First-principles data

With EV93, we obtain for a sulfur-on-chlorine substitution in FrCdCl3 [P63/mmc] (1 in 18) a net μ_spin per cell of 1.001 Bohr magnetons and a highest spin magnetic moment among all atomic sites of 0.535 Bohr magnetons. With DFT-HSE06, we obtain for the (001) face of K2HgSnSe4 [I-42m] (10.4 Å film) an EA of 5.28 eV. With HSEsol, we obtain for a chlorine-on-oxygen substitution in cubic antiperovskite Ca3GeO [Pm-3m] (1 in 8) a theoretical largest eigenvalue gap in the neighborhood of the Fermi level of 0.231 eV, a net μ_spin per cell of 1.001 Bohr magnetons and a highest spin magnetic moment among all atomic sites of 0.014 Bohr magnetons. As measured, undoped Ca3GeO (Imma) has a band gap of 0.8 eV (powder, diffuse reflectance). Calculations on the (11-20) face of Ni2AgCuIn2 [P3m1] (6.5 Å film) with DFT-r2SCAN yield a WF of 4.53 eV. Calculations on Ti3Mn4Cr [Im-3m] with MACE-MPA-0 (machine-learned potential) yield a ΔH_mix relative to Ti3Cr5 (Im-3m) and Ti3Mn5 (Im-3m) of -82.53 meV per atom, a Poisson's ratio (Voigt–Reuss–Hill average) of 0.331, a polycrystalline longitudinal sound velocity of 6.511 km/s, a polycrystalline shear wave velocity of 3.271 km/s and a Θ_D (elastic) of 466.9 K. With MACE-MPA-0 (machine-learned potential), we obtain for an iron-on-copper substitution in Zr3NiCu2Al3 [P31m] (1 in 6) an energy of substitution of 0.12 eV. Calculations on neutral copper at an interstitial site in Hf2ZrS3Se3 [P31m] (27-atom cell) with DD-RSH-CAM (remark: doubtful) yield a net μ_spin per cell of 0.000 Bohr magnetons and a highest spin magnetic moment among all atomic sites of 0.000 Bohr magnetons. With DFT-r2SCAN, we obtain for SrGeF6 [R-3m] an E_f of -3.34 eV/atom. With DFT-PBEsol, we obtain for Ta2Ti3NbW8Cr2 [Pm] a volume per atom of 15.4 Å3/atom. With DFT-PBEsol, we obtain for In3AlGaP2As3 [Pm] an E_f of -0.24 eV/atom. Calculations on the (010) face of Ga2AlP2Sb [Cm] (4.0 Å film) with PBEsol+D3(BJ) yield an EA of 3.74 eV. With DFT-r2SCAN, we obtain for Al substituting for Cd in Na2CdSTe [P3m1] (1 in 9) a unit cell dimension a of 4.609 angstrom, a c-axis lattice parameter of 7.196 angstrom, a mean dopant–nearest-neighbour distance of 2.239 angstrom and a ΔV_atom/V_atom of 0.397 %. With DFT-PBEsol, we obtain for the neutral antimony vacancy in Mg2Pt5Sb [Pbam] (32-atom cell, from the pure elements) an energy of formation of 1.89 eV. Calculations on Cr substituting for Si in wadsleyite (Mg2SiO4) [Imma] (1 in 4) with DFT-HSE06 yield a theoretical largest eigenvalue gap in the neighborhood of the Fermi level of 3.856 eV, a theoretical energy gap between occupied and unoccupied states of 3.856 eV and a net μ_spin per cell of 2 Bohr magnetons. In the lab, undoped Mg2SiO4 (forsterite, olivine, Pnma) shows a band gap of 8.8 eV (approximate). With DFT-PBEsol, we obtain for a slab cut parallel to the (100) plane of AgBS2 (about 13 Å thick (on the ordered crystal's own axes), with O for the outermost S) an EA of 4.23 eV. Calculations on a free-standing 2D crystal of MoTe2 [P-6m2] (2 layers) with HSE06+BSE yield a binding energy E_bind of the lowest momentum-direct exciton of 0.278 eV and a photon energy of the first optically allowed exciton resonance of 1.174 eV. With HSE12s, we obtain for a tungsten-on-zirconium substitution in ZrAuIn [P63mc] (1 in 12) a N(E) within ~0.4 eV of E_F of 0.303 states/eV per atom. With AM05, we obtain for Cd3Zn3Se5Te [Cm] (remark: doubtful: it includes the strain energy of another functional's geometry) an E_f of -0.52 eV/atom. With DFT (LDA), we obtain for the neutral hydrogen vacancy (site 1 of 3) in CsB3H8 [Cmcm] (72-atom cell) a net μ_spin per cell of 1 Bohr magnetons and a highest spin magnetic moment among all atomic sites of 0.255 Bohr magnetons. Calculations on neutral antisite arsenic on the aluminum sublattice (site 2 of 2) in ordered Ga0.4Al0.6As [C2] (40-atom cell) with DFT (LDA) (remark: doubtful) yield a theoretical largest eigenvalue gap in the neighborhood of the Fermi level of 0.538 eV. With DFT-HSE06, we obtain for the (11-20) face of TaSnSe2 [P-6m2] (5.1 Å film) (remark: doubtful) a N(E) within ~0.2 eV of E_F of 0.545 states/eV per atom. With HLE17, we obtain for BeAg2SiTeSe3 [P1] (remark: doubtful) a hole effective mass m_h* harmonically averaged over directions of 1.075 mₑ. With DFT-r2SCAN, we obtain for a gold-on-aluminum substitution in CsCl-type IrAl (1 in 16) an energy of substitution of 3.26 eV. Calculations on the (100) face of InAl2NP2 [Imm2] (9.4 Å film) with DFT-r2SCAN yield a VBM depth below vacuum of 5.70 eV.